Computed values

r²SCAN+U run on MnNi3O4 (space group Pmmm) finished: site magnetic moment (max.) = 4.15 μB, magnetic polarization J = 0.00 T, ferromagnetic stabilization energy relative to the lowest competing magnetic order = -95 meV per magnetic atom
DFT-r2SCAN run on FeP3 (space group Im-3) finished: site magnetic moment (max.) = 0.91 μB, magnetic polarization J = 0.18 T, magnitude of the spin polarisation of the Fermi-level density of states = 64 %, ferromagnetic stabilization energy relative to the lowest competing magnetic order = 9 meV per magnetic atom
DFT-r2SCAN run on Ga3Er5 (space group P63/mcm) (remark: 4f moments left out) finished: site magnetic moment (max.) = 0.06 μB, magnetic polarization J = 0.05 T, magnitude of the spin polarisation of the Fermi-level density of states = 0.0 %
DFT-r2SCAN run on 3R-TiLiS2 (space group R-3m) finished: site magnetic moment (max.) = 0.75 μB, magnetic polarization J = 0.00 T, magnitude of the spin polarisation of the Fermi-level density of states = 0.0 %, ferromagnetic stabilization energy relative to the lowest competing magnetic order = -4 meV per magnetic atom
r²SCAN+rVV10 run on TbThPbBi (space group F-43m) (remark: 4f moments left out) finished: site magnetic moment (max.) = 0.20 μB, magnetic polarization J = 0.07 T, magnitude of the spin polarisation of the Fermi-level density of states = 21 %, ferromagnetic stabilization energy relative to the lowest competing magnetic order = 11 meV per magnetic atom
DFT-r2SCAN run on Ti3NiS6 (space group R-3) finished: site magnetic moment (max.) = 0.94 μB, magnetic polarization J = 0.02 T, magnitude of the spin polarisation of the Fermi-level density of states = 57 %, ferromagnetic stabilization energy relative to the lowest competing magnetic order = 13 meV per magnetic atom
DFT-r2SCAN run on FeTaSb (space group P63mc) finished: site magnetic moment (max.) = 1.87 μB, magnetic polarization J = 0.00 T, magnitude of the spin polarisation of the Fermi-level density of states = 0.0 %, ferromagnetic stabilization energy relative to the lowest competing magnetic order = -12 meV per magnetic atom
DFT-r2SCAN run on SnGaBa2 (space group Amm2) finished: site magnetic moment (max.) = 0.12 μB, magnetic polarization J = 0.05 T, magnitude of the spin polarisation of the Fermi-level density of states = 39 %, ferromagnetic stabilization energy relative to the lowest competing magnetic order = 13 meV per magnetic atom
DFT-r2SCAN run on FeTe (space group Amm2) finished: site magnetic moment (max.) = 3.12 μB, magnetic polarization J = 0.00 T, magnitude of the spin polarisation of the Fermi-level density of states = 0.0 %, ferromagnetic stabilization energy relative to the lowest competing magnetic order = -100 meV per magnetic atom [experimental value: FeTe (P4/nmm): ordered moment 2 μB (for Fe, approximate value, slight excess Fe, neutron diffraction)]
DFT-r2SCAN run on RuY3As2 (space group P-3m1) (remark: the magnetic order is undecided) finished: site magnetic moment (max.) = 1.10 μB, magnetic polarization J = 0.00 T, magnitude of the spin polarisation of the Fermi-level density of states = 0.0 %, ferromagnetic stabilization energy relative to the lowest competing magnetic order = -2 meV per magnetic atom
r²SCAN+rVV10 run on Cs2SeI4 (space group I4/mmm) (remark: the magnetic order is undecided) finished: site magnetic moment (max.) = 0.43 μB, magnetic polarization J = 0.00 T, magnitude of the spin polarisation of the Fermi-level density of states = 0.0 %, ferromagnetic stabilization energy relative to the lowest competing magnetic order = -3 meV per magnetic atom
DFT-r2SCAN run on Co3DyB2 (space group P6/mmm) (remark: 4f moments left out) finished: site magnetic moment (max.) = 0.60 μB, magnetic polarization J = 0.00 T, magnitude of the spin polarisation of the Fermi-level density of states = 0.0 %, ferromagnetic stabilization energy relative to the lowest competing magnetic order = -16 meV per magnetic atom [experimental value: saturation moment per atom 1.267 μB (5 K, SQUID magnetometry)]